Computed values

[TPSS] Cs2AgBiBr6 (space group Fm-3m), +1% biaxial strain in the (111) plane: theoretical band gap = 1.43 eV [experiment: Cs2AgBiBr6 (double perovskite, Fm-3m): band gap 2.19 eV (earlier high-pressure experiment)]
[WC] orthorhombic Pb3Hg2S4Te (space group Imm2): theoretical band gap = 0.85 eV
[PBEsol+DMFT] tetragonal V3AuN (space group P4/mmm), on the lattice of Mn3AuN: theoretical band gap = 0.00 eV
[r2SCAN] monoclinic Ba3SrZn2O6 (space group C2): theoretical band gap = 1.31 eV
[LDA (VWN)] monoclinic ordered In0.5Ga0.5Cl3 (space group C2): theoretical band gap = 3.41 eV
[HISS] triclinic Fe3As2O8 (space group P-1), +2% biaxial strain in the (001) plane, other dimensions held: theoretical band gap = 3.68 eV
[HSE12s] La5Cd2Sn (space group I4/mcm): theoretical band gap = 0.00 eV
[HSE06] tetragonal HfTiSn4Al6 (space group I-42m), on the lattice of HfTiGa4Al6: theoretical band gap = 0.00 eV
[HSE06] TiWCSi (space group R3m): theoretical band gap = 0.00 eV
[revPBE0] trigonal Hg3Zn5S6Te2 (space group P3m1), +1% uniaxial strain along [0001], other dimensions held: theoretical band gap = 1.23 eV
[r2SCAN] orthorhombic Pd3Ni4 (space group Immm): theoretical band gap = 0.00 eV
[HSE06] In4ZrTe4 (space group P-1), +2% uniaxial strain along [001]: theoretical band gap = 0.00 eV